DFT results

Li2CdSnTe4 [I-4] by PBEsol => K_0 25 GPa
ScInN2 [Pmmn], at 6 GPa by r2SCAN => largest N–ligand distance in the first coordination shell 2.314 Å, ΔV/V_0 -2.810 %
InZn2Sn [Fm-3m] by PET-OMAD-S (machine-learned potential) => C11 48.21 GPa, C12 57.00 GPa, C44 1.79 GPa
Lu2Sn [P63/mmc] by PBEsol => K_0 68 GPa
Zr3SeS5 [R3] by PET-OMat-S+D3(BJ) (machine-learned potential) => volume per atom 22.3 Å3/atom
TiAgIn [P6_3/mmc] by HSE06 => ΔH_f -0.02 eV/atom
PbGeO4 [P-42_1m] by HISS => volume per atom 11.1 Å3/atom
SiC [Imm2], 5 GPa by PBEsol (remark: without LO-TO splitting) => highest-frequency Γ mode without LO–TO splitting 946 cm^-1; vs lab value: SiC (3-layer polytype, F-43m) at ambient pressure: highest zone-centre phonon = 795 cm⁻¹ (Raman)
HfVCS [P-6m2] by PET-MAD-S 1.6 (machine-learned potential) => G_VRH 108.6 GPa, polycrystalline Young's modulus (Hill) 270.1 GPa, C11 294.2 GPa, C12 100.3 GPa, C13 118.5 GPa, C33 321.0 GPa
In2AlGaAs2Sb2 [Pm], (001) plane strained biaxially by +3% by HSE06 => calculated smallest direct gap 0.205 eV
AlCo2Ni [P4/mmm] by N12 => mean density of states in a window of roughly ±0.4 eV centred on E_F 1.202 states/eV per atom, electron spin polarization in an energy window around E_F -56.43 %, highest spin moment of any atom 1.230 μ_B
Cr4AlInB4 [C2/m] by OFR2 => ΔH_f -0.25 eV/atom
NiB [Cmcm] by AM05 => mean density of states in a window of roughly ±0.2 eV centred on E_F 0.290 states/eV per atom, mean carrier speed at the Fermi energy 4.429 10⁵ m/s
KNaZn2P2 [P-3m1] by MN15-L => hole conductivity effective mass (directional harmonic mean) 0.259 mₑ
NiPt2Te6 [R-3] by rMS-RPBEl => volume per atom 23.9 Å3/atom
Ba4BiTe2Br [I4/mmm], using the Sr4BiTe2Br cell parameters by r2SCAN => lowest zone-center optical phonon frequency (negative if imaginary) 36.73 cm^-1
Hf3ZrN4 [Cmmm] by MACE-MPA-0 (machine-learned potential) (remark: without LO-TO splitting) => highest-frequency Γ mode without LO–TO splitting 492 cm^-1
Na2HgBrCl3 [Amm2] by PBEsol => ΔH_f -1.32 eV/atom
LiCa2Mg3Au6 [Cmmm] by HSE06 => mean density of states in a window of roughly ±0.4 eV centred on E_F 0.298 states/eV per atom, highest zone-center phonon frequency of the computed cell 270.6 cm^-1
ScGaAl2N4 [P3m1], +0.5% axial strain in the [0001] direction by PET-OMat-S (machine-learned potential) => lattice thermal conductivity (κ_xx + κ_yy + κ_zz)/3 at 300 K 67.39 W m⁻¹ K⁻¹, in-plane (⊥ c) lattice thermal conductivity at 300 K 85.20 W m⁻¹ K⁻¹, κ_L along the c axis at 300 K 31.79 W m⁻¹ K⁻¹, average κ_L at 300 K (isotopically pure) 68.84 W m⁻¹ K⁻¹
Rb2Cd2F4BrCl [I4mm] by r2SCAN+D4 => static dielectric constant κ 5.0
BaMg2Cu2 [I4/mmm], using the CaMg2Cu2 cell parameters by PBEsol (remark: without LO-TO splitting) => highest-frequency Γ mode without LO–TO splitting 302 cm^-1
RuIr2CuAl4 [P4mm] by PET-OMat-S (machine-learned potential) (remark: without LO-TO splitting) => highest-frequency Γ mode without LO–TO splitting 415 cm^-1
VAl5 [P6322] by r2SCAN => mean density of states in a window of roughly ±0.4 eV centred on E_F 0.570 states/eV per atom, G_VRH 76.62 GPa, polycrystalline Young's modulus (Hill) 188.9 GPa, C11 204.5 GPa, C12 68.27 GPa, C13 70.91 GPa